Computed values

## monoclinic In2Li2GeSe6 (space group Cc)
r2SCAN+D3 results
energy of formation: -0.8 eV/atom

## Th3P4-type La3S4
PBEsol, at 300 K with vibrations, on the crystal relaxed again in that results
volume: 23 Å³/atom
experiment: volume 23.76 Å³/atom (diffraction)

## B33 NiZr
revPBE results
lattice constant a: 3.317 Å
lattice constant b: 10.053 Å
lattice constant c: 4.098 Å
experiment: a = 3.268, c = 4.101 Å (on the paper's own axes)

## monoclinic GaTe
MS2 results
longitudinal speed of sound: 2.26 km/s
transverse speed of sound: 1.39 km/s
Debye temperature: 124 K
experiment: Debye temperature 158 K (monoclinic)

## Ti2GaN (space group P63/mmc)
B3LYP results
isotropic shear modulus: 115 GPa
isotropic Young's modulus: 279 GPa
isotropic Poisson's ratio: 0.217
elastic constant C11: 324 GPa
elastic constant C12: 79.4 GPa
elastic constant C13: 96.4 GPa

## CsCl-type RuSc
PET-OMat (a learned potential that was trained on PBE), at its own relaxed structure and not DFT's results
volume: 17 Å³/atom
experiment: volume 16.43 Å³/atom (diffraction)

## orthorhombic I (space group Cmce), on the r2SCAN+D4 structure
r2SCAN results
electronic permittivity: 9.90

## orthorhombic ZrLa2S5 (space group Pnma)
revTPSS results
volume: 22 Å³/atom
experiment: volume 21.71 Å³/atom (100 K, diffraction)

## orthorhombic K3SbS4 (space group Cmc21)
HSE06 results
theoretical band gap: 3.4 eV

## hexagonal CrH
revTPSS results
bulk modulus: 266 GPa
experiment: bulk modulus 248 GPa (298 K, DAC XRD compression)

## zircon VErO4
PBE+D3 results
elastic constant C33: 311 GPa
elastic constant C44: 46.7 GPa
elastic constant C66: 19.4 GPa
experiment: C33 313 GPa (Brillouin scattering), C44 50.1 GPa (Brillouin scattering), C66 17.7 GPa (Brillouin scattering)

## orthorhombic MgTe2O5 (space group Pbcn), r2SCAN-D4 optimized structure
r2SCAN results
electronic permittivity: 4.20

## 9R-RuBaO3
PBE results
remark: without LO-TO splitting
top optical phonon: 615 cm-1
experiment: highest zone-centre phonon 625 cm⁻¹ (9-layer polytype, single crystal, 300 K, Raman scattering)

## trigonal In2Zn3S6 (space group P3m1)
optB86b-vdW results
lattice constant a: 3.875 Å
lattice constant c: 18.292 Å
experiment: a = 3.87, c = 18.9 Å (X-ray diffraction)

## B2 ZrRu (space group Pm-3m)
HSE06 results
volume: 17 Å³/atom
experiment: volume 17.21 Å³/atom (diffraction)

## rutile CrO2
r2SCAN+rVV10 results
lattice constant a: 4.391 Å
lattice constant c: 2.909 Å
experiment: a = 4.41, c = 2.91 Å (tetragonal)

## monoclinic V3BiPb3O12 (space group Cc)
HSEsol results
theoretical least direct gap: 3.87 eV

## orthorhombic IrSe2 (space group Pnma)
r2SCAN+rVV10, corrected for spin-orbit coupling results
energy of formation: -0.4 eV/atom

## Au (space group Fm-3m)
PBEsol, at 300 K with vibrations, on the crystal relaxed again in that results
volume: 17 Å³/atom
experiment: volume 16.88 Å³/atom (293 K, diffraction)

## tetragonal InCsCl3 (space group I4/m)
PBE+D3 results
volume: 32 Å³/atom

## cubic Laves phase Al2La (space group Fd-3m)
BEEF-vdW results
volume: 22 Å³/atom

## half-Heusler CoTiSb
vdW-DF-cx results
lattice constant a: 5.829 Å
experiment: a = 5.883 Å (C1b half-Heusler, X-ray powder diffraction)

## NaCl
SCAN results
longitudinal speed of sound: 4.98 km/s
transverse speed of sound: 2.89 km/s
Debye temperature: 340 K
experiment: longitudinal speed of sound 4780 m/s, transverse speed of sound 2.58 km/s (halite, 298 K, isotropic average from elastic moduli), Debye temperature 281 K (representative value)

## chalcostibite CuSbS2
rev-vdW-DF2 results
energy of formation: -0.3 eV/atom
experiment: formation enthalpy -127 kJ/mol (at 298 K, by electromotive force measurements)